{"formula": "α-Zr", "sg": "P63/mmc", "measured": "shear modulus 35.8 GPa (polycrystal), Young's modulus 92 GPa (polycrystal, 298 K, iodide crystal-bar Zr, static), C11 144 GPa (hexagonal, single crystal, 298 K), C12 72.8 GPa (hcp, single crystal, 298 K), C13 67 GPa (experimental value quoted from Landolt-Börnstein)", "xc": "PBEsol", "N(E) within ~0.2 eV of E_F [states/eV per atom]": 1.113, "G_VRH [GPa]": 31.16, "modulus of elasticity (Hill average) [GPa]": 84.59, "C11 [GPa]": 143.5, "C12 [GPa]": 70.33, "C13 [GPa]": 73.09}
{"formula": "Ag3As", "sg": "Pmm2", "case": "+2% biaxial strain in (001), no Poisson relaxation", "xc": "PBEsol", "N(E) within ~0.2 eV of E_F [states/eV per atom]": 0.308, "avg. Fermi velocity v_F [10⁵ m/s]": 7.430, "elastic strain energy [meV per atom]": 9.110, "average in-plane stress (tensile positive) [GPa]": 4.227}
{"formula": "fluorite-type CoSi2", "sg": "Fm-3m", "measured": "Young's modulus 160 GPa, C11 225 GPa (single crystal, 298 K, ultrasonic), C12 138 GPa (single crystal, 298 K, ultrasonic)", "xc": "LDA", "N(E) within ~0.2 eV of E_F [states/eV per atom]": 0.333, "avg. Fermi velocity v_F [10⁵ m/s]": 7.655, "G_VRH [GPa]": 75.58, "modulus of elasticity (Hill average) [GPa]": 201.9, "C11 [GPa]": 274.7, "C12 [GPa]": 169.3}
{"formula": "TaWC2", "sg": "R-3m", "case": "-0.8% uniaxial strain along [1-100]", "xc": "PBE", "N(E) within ~0.2 eV of E_F [states/eV per atom]": 0.366, "avg. Fermi velocity v_F [10⁵ m/s]": 7.667, "elastic strain energy [meV per atom]": 0.997, "σ (uniaxial, tension positive) [GPa]": -3.862}
{"formula": "ordered Zr0.5Ti0.5Ge", "sg": "Pmmn", "xc": "PBE", "N(E) within ~0.2 eV of E_F [states/eV per atom]": 0.429}
{"formula": "NbCu", "sg": "Pm-3m", "xc": "LDA", "remark": "doubtful", "N(E) within ~0.2 eV of E_F [states/eV per atom]": 0.652}
{"formula": "δ-AuSn", "xc": "PBEsol", "N(E) within ~0.2 eV of E_F [states/eV per atom]": 0.312, "avg. Fermi velocity v_F [10⁵ m/s]": 11.57}
{"formula": "GaAl2", "sg": "I4/mmm", "case": "at 5 GPa", "xc": "PBE", "N(E) within ~0.2 eV of E_F [states/eV per atom]": 0.383}
{"formula": "Sb2IrCoO6", "sg": "P4mm", "xc": "LDA", "N(E) within ~0.2 eV of E_F [states/eV per atom]": 0.727, "spin polarization near E_F [%]": -44.26, "highest spin magnetic moment among all atomic sites [μ_B]": 2.117}
{"formula": "NbMo", "sg": "Cmmm", "case": "biaxial ε_∥ = -2%, (001) plane", "xc": "SCAN", "N(E) within ~0.2 eV of E_F [states/eV per atom]": 0.583, "avg. Fermi velocity v_F [10⁵ m/s]": 8.049, "elastic strain energy [meV per atom]": 12.47, "average in-plane stress (tensile positive) [GPa]": -6.523}
{"formula": "CrB-type HfAl", "sg": "Cmcm", "case": "at 5 GPa", "xc": "WC", "N(E) within ~0.2 eV of E_F [states/eV per atom]": 0.542, "avg. Fermi velocity v_F [10⁵ m/s]": 4.881}
{"formula": "Ni3Fe", "sg": "Fm-3m", "xc": "r2SCAN", "remark": "doubtful", "N(E) within ~0.2 eV of E_F [states/eV per atom]": 1.012, "spin polarization near E_F [%]": -68.62}
{"formula": "Nb3MoN4", "sg": "Pmm2", "case": "+4.5% uniaxial deformation along [010]", "xc": "r2SCAN", "N(E) within ~0.2 eV of E_F [states/eV per atom]": 0.300, "elastic strain energy [meV per atom]": 44.90, "σ (uniaxial, tension positive) [GPa]": 29.54}
{"formula": "CoNbSe4", "case": "sheet", "xc": "PBEsol", "N(E) within ~0.2 eV of E_F [states/eV per atom]": 0.555, "spin polarization near E_F [%]": 14.58, "highest spin magnetic moment among all atomic sites [μ_B]": 0.323}
{"formula": "FeNiBP", "sg": "Pm", "case": "at 4 GPa", "xc": "LDA", "N(E) within ~0.2 eV of E_F [states/eV per atom]": 0.571}
{"formula": "rock-salt HfN", "sg": "Fm-3m", "case": "+3% biaxial strain in the (001) plane, other dimensions held", "xc": "LDA", "N(E) within ~0.2 eV of E_F [states/eV per atom]": 0.307, "avg. Fermi velocity v_F [10⁵ m/s]": 10.67, "elastic strain energy [meV per atom]": 44.59, "average in-plane stress (tensile positive) [GPa]": 19.65}
{"formula": "CuAl", "sg": "Pm-3m", "xc": "PBEsol", "N(E) within ~0.2 eV of E_F [states/eV per atom]": 0.323, "avg. Fermi velocity v_F [10⁵ m/s]": 8.850}
{"formula": "BaPd2Bi2", "sg": "P4/mmm", "xc": "revPBE", "N(E) within ~0.2 eV of E_F [states/eV per atom]": 0.486}
{"formula": "dhcp Al", "case": "at 1.5 GPa", "xc": "optB88-vdW", "N(E) within ~0.2 eV of E_F [states/eV per atom]": 0.406, "avg. Fermi velocity v_F [10⁵ m/s]": 13.10}
{"formula": "ordered Ta0.5Nb0.5STe", "sg": "P3m1", "xc": "optB88-vdW", "N(E) within ~0.2 eV of E_F [states/eV per atom]": 1.102}
{"formula": "PdPtAsI", "sg": "P3m1", "xc": "PBEsol", "N(E) within ~0.2 eV of E_F [states/eV per atom]": 0.652}
{"formula": "ZnCu", "sg": "Pmma", "xc": "BLYP", "N(E) within ~0.2 eV of E_F [states/eV per atom]": 0.253, "avg. Fermi velocity v_F [10⁵ m/s]": 12.12}
{"formula": "Li2TaOsO6", "sg": "R3", "case": "+2.4% biaxial strain in (0001), no Poisson relaxation", "xc": "LDA", "N(E) within ~0.2 eV of E_F [states/eV per atom]": 0.553, "spin polarization near E_F [%]": 29.31, "highest spin magnetic moment among all atomic sites [μ_B]": 0.869}
{"formula": "rock-salt VC", "xc": "PW91", "N(E) within ~0.2 eV of E_F [states/eV per atom]": 0.557, "avg. Fermi velocity v_F [10⁵ m/s]": 4.721}